Calculations on AgBTe2 [I-42d] with HSE06 yield a theoretical E_g of 1.9 eV.
With HSE06, we obtain for Pr2O2(CO3) [Fmm2] (remark: 4f levels left out) a theoretical E_g of 5.9 eV.
Experimentally, AlP (F-43m) has a band gap of 2.45 eV (300 K, indirect). With HSE06, we obtain for aluminum monophosphide [Cmcm] a theoretical E_g of 0.0 eV.
Calculations on Rb2SnAs2 [Ibam] with HSE06 yield a theoretical E_g of 1.6 eV.
Experiment gives Tl2SnAs2Se6 (P-3) a band gap of 1.08 eV (powder, diffuse reflectance). Calculations on Tl2SnAs2Se6 [P-3] with HSE06 yield a theoretical E_g of 1.1 eV.
With r²SCAN, we obtain for Ni2Ga2Si [P-3m1] a theoretical E_g of 0.0 eV.
Calculations on AgScSeS [R3m] with DD-r2SCANH with spin-orbit coupling yield a theoretical E_g of 2.0 eV.
Calculations on Cs2Cu2TiTe4 [C222] with HSE06 yield a theoretical E_g of 1.6 eV.
Calculations on Sr2ScGaO5 [Ima2] with evGW0 yield a theoretical E_g of 5.4 eV.
In the lab, TiSn2O4 (P42/mbc) shows an optical gap of 1.5 eV (roughly, the onset of the photovoltage, at an unstated temperature, by surface photovoltage spectroscopy, on a powder). With HSE06, we obtain for TiSn2O4 [P42/mbc] a theoretical E_g of 1.9 eV.
With r2SCAN+U, we obtain for MgZnNiTi3O9 [P3] a theoretical E_g of 3.5 eV.
Calculations on Mg6TeS5 [C2/m] with HSE06 yield a theoretical E_g of 2.8 eV.